{"formula": "MgInAlO4", "sg": "P2/m", "xc": "a hybrid's calculation of manganese's light (HSE06 ΔSCF on r2SCAN+U's structure, scaled to measurement)", "Mn⁴⁺ ²E emission energy [eV]": 1.95}
{"formula": "KZnP", "sg": "P63/mmc", "case": "gap: HSE06, wavelength: 589, thickness: 500", "xc": "r2SCAN with independent particles and HSE06's gap, where absorption reaches 1 per μm", "photon energy at which the absorption coefficient reaches 1 μm⁻¹ [eV]": 1.72}